First-principles data

PBE run on wurtzite gallium(III) antimonide (10-10), 7.6 Å film finished: valence band maximum below the vacuum level = 4.59 eV [experiment: GaSb (F-43m): ionisation energy = 4.91 eV]
LDA run on SiC (P-6m2), sheet, 1 layer finished: valence band maximum below the vacuum level = 5.27 eV [experiment: SiC (cubic, F-43m): ionisation energy = 7 eV (photoemission threshold)]
LDA run on CsGaSe3 (010) (P2_1/c), 6.4 Å film finished: valence band maximum below the vacuum level = 4.53 eV
PBE+D4 run on wurtzite zinc monoxide (10-10), 11.4 Å film finished: valence band maximum below the vacuum level = 5.81 eV [experiment: ionisation energy = 8 eV ((10-10) face)]
r2SCAN run on NiPSe2S, two-dimensional crystal (remark: not the ground state) finished: valence band maximum below the vacuum level = 5.36 eV
PBEsol run on ilmenite-type zinc tin trioxide (0001) (R-3), 9.5 Å film finished: valence band maximum below the vacuum level = 7.05 eV
PBE run on In3AsSb2 (11-20) (P3m1), 9.0 Å film finished: valence band maximum below the vacuum level = 4.67 eV
PBEsol run on Sc3In2N5 (100) (C2/m), 14.0 Å film finished: valence band maximum below the vacuum level = 3.84 eV